| Formula | Space group | Case | Method | Result | observed |
|---|---|---|---|---|---|
| CsPt4Zn2 | P4/mmm | - | DFT-PBE | density 11.61 g/cm³; energy above competing phases 121 meV/atom; cohesive energy 3.81 eV/atom; states at Fermi level 0.50 per eV per atom | - |
| Ca2(PO4)Cl | Pbcm | - | DFT-r2SCAN | volume 14.5 Å³ per atom | volume 14.60 Å³/atom (diffraction) |
| RbTh4As5 | R-3m | - | DFT-PBE | formation energy -1.21 eV per atom | - |
| BaTh2Ir3 | Cmcm | (010) surface | DFT-PBE | work function 1.71 eV | - |
| magnesium orthosilicate (Mg2SiO4) | Fddd | - | DFT-r2SCAN | calculated band gap 4.97 eV | Mg2SiO4 (forsterite, Pnma): band gap 7.8 eV |
| Cu–0.067% Zr with a grain size of 120 nm and Σ5(310) grain boundaries | - | - | DFT-PBE | segregation energy -1.80 eV | - |
| AlInP2 on Ga3InAs4 at −1% strain, cation first | - | - | DFT-PBEsol | size of the barrier's strain 0.618 % | - |
| V5Pt | P-3m1 | (11-20) facet | DFT-PBE | surface energy 2.53 J/m² | - |
| TmCu2In | Fm-3m | - | DFT-r2SCAN | density 9.85 g/cm³; energy above competing phases 35 meV/atom; states at Fermi level 0.32 per eV per atom | - |
| Hg-doped Al12Ga24N36 | - | - | VASP (HSE06 on PBE+U geometries) | log10 of the hole capture coefficient -11.3 cm³/s; DLTS peak temperature 599 K; radiative electron capture coefficient 0.328 10⁻¹³ cm³/s | - |
| InP at strain ε = +0.6% (Si content 1.5×10¹³ cm⁻³) | - | - | VASP (PBEsol) | binding energy 56.6 meV; freeze-out temperature 66.1 K | - |
| HfO2: polar orthorhombic HfO2 with 5 H added, in charge state +1, structure 5afeb9 | - | - | Our DFT code (PBEsol) | energy from the start 0.06 eV | - |